DFT results

[PBEsol] rock salt LuS: bulk modulus B0 = 118 GPa
[PBE] Ag (space group Fm-3m): bulk modulus B0 = 88 GPa [experiment: bulk modulus = 100.7 GPa (fcc)]
[PBEsol] Ga2AlP3 (space group I-4m2): bulk modulus B0 = 84 GPa
[PET-OMat-S (machine-learned potential)] Al5PAsSb3 (space group R3m): bulk modulus B0 = 56 GPa
[PET-MAD-S 1.6 (machine-learned potential)] Li6SnWS8 (space group P-42m), in the unit cell of Li6GeWS8: bulk modulus B0 = 11 GPa
[LDA] B2 TiOs: bulk modulus B0 = 282 GPa
[rev-vdW-DF2] SnSiC2 (space group P-6m2): bulk modulus B0 = 74 GPa
[PET-OMat-S (machine-learned potential)] Mg2GeSiN4 (space group Pc): bulk modulus B0 = 157 GPa
[PET-OMAD-S (machine-learned potential)] wurtzite GaBi (space group P63mc): bulk modulus B0 = 39 GPa
[PET-MAD-S 1.6 (machine-learned potential)] CdHgZnTe3 (space group P3m1): bulk modulus B0 = 41 GPa
[PET-MAD-S 1.6 (machine-learned potential)] Ag2FI (space group R-3m) (remark: doubtful: it relaxed to a cell whose proportions differ from the given one's by over 8%): bulk modulus B0 = 50 GPa
[SCAN] Ba3S2Se (space group P-6m2): bulk modulus B0 = 43 GPa
[PET-OMat-S (machine-learned potential)] stishovite (SiO2) (space group P42/mnm): bulk modulus B0 = 266 GPa [experiment: bulk modulus = 313 GPa (rutile type, single crystal, single-crystal XRD compression)]
[PBE] B2 TiCu: bulk modulus B0 = 129 GPa
[PBEsol] Y3Sc4N7 (space group R-3m), R-3m order with 43% unlike pairs: bulk modulus B0 = 191 GPa
[PET-MAD-S 1.6 (machine-learned potential)] NaSnIBr2 (space group P4/mmm): bulk modulus B0 = 19 GPa